Computed values

GaAlNAs (No. 156) by DFT-LDA → mean atomic volume 15.8 Å³/atom
ordered Sn$_{0.25}$Ge$_{0.75}$I$_{2}$ (No. 187) by rev-vdW-DF2 → mean atomic volume 39.5 Å³/atom
Zn$_{3}$InAlO$_{6}$ (No. 160), +1% biaxial strain in the (0001) plane by PET-OMat-S (machine-learned potential) → mean atomic volume 12.1 Å³/atom
ordered Ta$_{0.5}$Nb$_{0.5}$O$_{2}$ (No. 65) by DFT (PBEsol) → mean atomic volume 11.7 Å³/atom
Li$_{2}$Cu$_{3}$F$_{6}$ (No. 12) by SevenNet-0 (machine-learned potential) → mean atomic volume 12.1 Å³/atom
Mg$_{2}$LaTaO$_{6}$ (No. 148) by MACE-MPA-0 (machine-learned potential) → mean atomic volume 13.2 Å³/atom
ordered Sc$_{0.5}$Al$_{0.5}$N (No. 115) by DFT (PBEsol) → mean atomic volume 12.3 Å³/atom
Fe$_{3}$NiP$_{4}$ (No. 8) by MACE-MPA-0 (machine-learned potential) → mean atomic volume 11.0 Å³/atom
B3 titanium(IV) carbide by DFT (PBEsol) → mean atomic volume 12.9 Å³/atom [experiment: TiC (Fm-3m): volume = 10.13 Å³/atom (diffraction)]
Cd$_{2}$AsF (No. 160), at 2 GPa by MACE-MPA-0 (machine-learned potential) (remark: doubtful: it relaxed to a cell whose proportions differ from the given one's by over 8%) → mean atomic volume 21.3 Å³/atom
ordered Si$_{0.5}$Sn$_{0.5}$ (No. 160), -0.5% biaxial strain in the (0001) plane by DFT (PBEsol) → mean atomic volume 26.6 Å³/atom
hcp platinum by rev-vdW-DF2 → mean atomic volume 15.5 Å³/atom [experiment: Pt (Fm-3m): volume = 15.09 Å³/atom (diffraction)]
beta-Si3N4 (P63/m), +2.4% uniaxial strain along [1-100] by CHGNet 0.3.0 (machine-learned potential) → mean atomic volume 10.7 Å³/atom [experiment: unstrained Si3N4 (P63/m): volume = 10.42 Å³/atom (diffraction)]
lithium gallium diselenide (No. 40) by DFT (PBE) → mean atomic volume 24.1 Å³/atom [experiment: LiGaSe2 (Pna21): volume = 22.98 Å³/atom (diffraction)]
NbWMoSi$_{6}$ (No. 42), +2.4% biaxial strain in the (001) plane by r2SCAN meta-GGA → mean atomic volume 14.3 Å³/atom
fluorite-type plumbous fluoride, +2.4% biaxial strain in the (001) plane by PET-OMAD-S (machine-learned potential) → mean atomic volume 17.5 Å³/atom [experiment: unstrained PbF2 (Fm-3m): volume = 17.46 Å³/atom (diffraction)]
ordered CrW$_{0.5}$Mo$_{0.5}$N$_{2}$ (No. 8), +2.4% biaxial strain in the (100) plane by PET-OMat-S (machine-learned potential) → mean atomic volume 9.5 Å³/atom
V$_{2}$GaO$_{4}$ (No. 227), +1% biaxial strain in the (110) plane by PET-MAD-S 1.6 (machine-learned potential) → mean atomic volume 10.1 Å³/atom
WCoAl$_{2}$ (No. 123) by DFT (PBEsol) → mean atomic volume 13.2 Å³/atom
CoNi$_{2}$Cu$_{2}$ (No. 160), -1.5% biaxial strain in the (0001) plane by DFT (PBEsol) → mean atomic volume 10.5 Å³/atom
Co$_{3}$NiSi$_{4}$ (No. 146) by DFT (PBEsol) → mean atomic volume 10.7 Å³/atom
Al4Sb3As (Amm2), +1.6% biaxial strain in the (001) plane by PBE+D3 → mean atomic volume 28.5 Å³/atom
Al2Cu (P-3m1), -1% biaxial strain in the (0001) plane by WC → mean atomic volume 14.2 Å³/atom [experiment: unstrained Al2Cu (I4/mcm): volume = 14.96 Å³/atom (diffraction)]
tetragonal barium metatitanate, +1% biaxial strain in the (110) plane by rigid-ion Morse (force field) → mean atomic volume 13.0 Å³/atom [experiment: unstrained BaTiO3 (P4mm): volume = 12.81 Å³/atom (298 K, diffraction)]